Compound  Symmetry  Case  expt.  Theory  Remark  Result
WSeTe  -  sheet, +2.4% biaxial strain in its plane  -  rev-vdW-DF2  -  E(ε) − E(0) 14.51 meV per atom; mean in-plane stress (σxx + σyy)/2 (negative in compression) 2.731 N/m
CrGeTe3  R-3  on the lattice of CrSiTe3  unstrained CrGeTe3 (layered van der Waals honeycomb, R-3): saturation moment per atom = 0.6 μB (single crystal, 2 K, isothermal magnetization)  rev-vdW-DF2  -  magnetic moment 0.60 μ_B/atom
BiSbSe3  -  sheet, +2% uniaxial strain along a shortest lattice vector, other dimensions held  -  r²SCAN+D3(BJ)  doubtful  ionization potential 5.95 eV
Si2GeSn  P3m1, #156  -1% biaxial strain in the (0001) plane  -  SevenNet-0 (machine-learned potential)  -  volume per atom 24.2 Å3/atom